DFT results

compound; space group; system; experiment; theory; remark; result
indium vanadium oxide (In3VO6); Ia-3, no. 206; gap: own, wavelength: 589, thickness: 50; -; r²SCAN+U with independent particles and r²SCAN+U's gap, where absorption reaches 1 per μm; 1.50 eV above the gap; photon energy at which absorption reaches 1 per μm 2.70 eV
intermetallic MgPd2; Pnma, no. 62; -; -; r2SCAN; -; "product of λ and the phonons' mean square energy in r2SCAN, with any correction for spin-orbit coupling 28 meV²; logarithmic mean energy of the phonons that couple 13.5 meV"
α-Si3N4; P31c; (21-31) surface; Si3N4 (phase not stated): mean surface energy 1.8 J/m² (clean powder surface); r²SCAN+rVV10; may be polar; surface energy 3.2 J/m2
barium bismuth oxide (Ba4Bi3O10); I4/mmm, no. 139; (103) facet; -; r2SCAN; -; surface energy 0.5 J/m2
vanadium nitride (V3N2); R-3c, no. 167; -; -; r2SCAN; -; "spread of the superconducting gap over the Fermi surface in r2SCAN 26 %; coherence length without defects in r2SCAN 19 nm; London penetration depth without defects in r2SCAN 76 nm; product of λ and the phonons' mean square energy in r2SCAN 1164 meV²; logarithmic mean energy of the phonons that couple in r2SCAN 32.0 meV; depairing current density without defects 93.38 MA/cm²"
niobium chromium boride (Nb2CrB2); P4/mbm, no. 127; -; -; r2SCAN; -; formation energy -0.7 eV/atom
Heusler Cu2TiIn; -; -; -; phonons alone in r²SCAN, at 300 K; -; "mean free path of electrons at 300 K in r2SCAN, with any correction for spin-orbit coupling 6.9 nm; phonon-limited resistivity at 300 K in r2SCAN, with any correction for spin-orbit coupling 18.41 μΩ cm"
Y5Ga2O2; Imma; (031) surface; -; r2SCAN; -; work function 3.4 eV
(01-1)-oriented As1 In3 S6 surface; P-1, no. 2; -; -; r²SCAN+rVV10; -; surface energy 0.4 J/m2
(110)-oriented half-Heusler VCoSb surface; -; -; -; r2SCAN; -; surface energy 1.2 J/m2
mercury zinc sulfide (Hg2ZnS3); Cmc21, no. 36; -; -; perturbation theory (r²SCAN); -; electronic permittivity, as AMSET was given it 7.7
α-quartz BeF2; P3121; -; volume 11.21 Å³/atom (100 K, diffraction); AFQMC on the volume (with the RPA's size correction); -; "volume by AFQMC 11.06 Å³ per atom; correction by AFQMC to the volume 2.1 %"
ruthenium arsenide (RuAs4); P21/c, no. 14; -; -; r2SCAN; -; "lattice thermal conductivity along a at 300 K by the Boltzmann equation in r2SCAN 13.07 W/(m K); lattice thermal conductivity along b at 300 K by the Boltzmann equation in r2SCAN 11.00 W/(m K); lattice thermal conductivity along c at 300 K by the Boltzmann equation in r2SCAN 13.20 W/(m K); free path beyond which half of the heat is carried at 300 K by the Boltzmann equation in r2SCAN 97.3 nm; mean lattice thermal conductivity with one isotope of each element at 300 K by the Boltzmann equation in r2SCAN 12.59 W/(m K); share of the heat-carrying phonons' scattering that is by four-phonon collisions at 300 K by the Boltzmann equation in r2SCAN 2.6 %"
O3 Si1 V1; R-3, no. 148; -; -; r²SCAN+U; -; "shear modulus 141 GPa; Young's modulus 351 GPa"
(311)-oriented intermetallic Ti3Mn surface; Fm-3m, no. 225; -; -; r2SCAN; -; work function 3.5 eV
calcium ruthenium oxide (Ca2Ru3O8); C2/m, no. 12; -; -; r2SCAN; -; "shear modulus 48 GPa; Young's modulus 128 GPa"